Calculated properties

formula & space group & system & theory & remark & volume [Å³ per atom] & experimental value \\
\hline
Al₂CuCo₃ & P3m1, #156 & at a pressure of 4.5 GPa & PBEsol & - & 11 & - \\
NiMnSi & P6₃/mmc, #194 & - & MACE-MPA-0 (machine-learned potential) & - & 12 & - \\
Ti3Ge & Pm-3n & - & optB88-vdW & - & 16 & - \\
ordered Ga₀.₈₇₅Al₀.₁₂₅Te₀.₁₂₅Se₀.₈₇₅ & P3m1, #156 & -0.5% [11̄00] uniaxial strain & rev-vdW-DF2 & - & 26 & - \\
Mg3S2Se & Cc & - & LDA & - & 24 & - \\
Pt₅ScSb & P4/mmm, #123 & - & PBEsol+SOC & - & 17 & - \\
ScHfAu4Si2 & Amm2 & - & r2SCAN & - & 17 & - \\
Bi₂Cd₂Sr & P3̄m1, #164 & - & PBEsol & - & 32 & - \\
CuY₄O₇ & C2/m, #12 & - & MACE-MPA-0 (machine-learned potential) & - & 13 & - \\
Sn₂Ga₂Co₃ & R3̄m, #166 & - & r2SCAN & - & 15 & - \\
Ni3Ga & I4/mmm & - & r2SCAN & - & 11 & - \\
C₂₂H₁₄N₂ & P2₁/c, #14 & at a pressure of 1.5 GPa & HSE06+D3(BJ) & - & 8 & C22H14N2 (P21/c) at ambient pressure: volume = 9.59 Å³/atom (293 K, diffraction) \\
PbSi₆C₃Ge₄ & Imm2, #44 & - & PET-OMAD-S (machine-learned potential) & - & 17 & - \\
ordered Zr₀.₅Hf₀.₅O₂ & R3̄m, #166 & - & r2SCAN & - & 11 & - \\
Pd6AgAl2 & Fmmm & - & HSE06 & - & 15 & - \\
ZnTe & P6₄22, #181 & at a pressure of 6 GPa & r2SCAN & - & 24 & ZnTe (F-43m) at ambient pressure: volume = 28.22 Å³/atom (diffraction) \\
CuScSeTe & R3m & - & PBEsol & - & 26 & - \\
TiBiO₃ & P6₃/mmc, #194 & - & PBEsol & - & 14 & - \\
Ga₂Mn₅Ge & I4̄m2, #119 & ε_biax = +2% in the (001) plane & PBEsol & not the ground state; doubtful: the cells may be in different spin or electronic states, so their differences needn't come from the stated change & 12 & - \\
WGa₃Sc₃O₁₂ & R3, #146 & - & HSE06 & - & 11 & - \\
ordered ScSe₀.₂S₀.₈ & Immm, #71 & - & r2SCAN & - & 18 & - \\
Ta₂HgO₆ & P4₂/mnm, #136 & - & r2SCAN & - & 13 & - \\
Pt₆IrFe & I4/mmm, #139 & - & PBEsol & - & 15 & - \\
Co6Cu2FeNi & Amm2 & - & PBEsol & - & 11 & - \\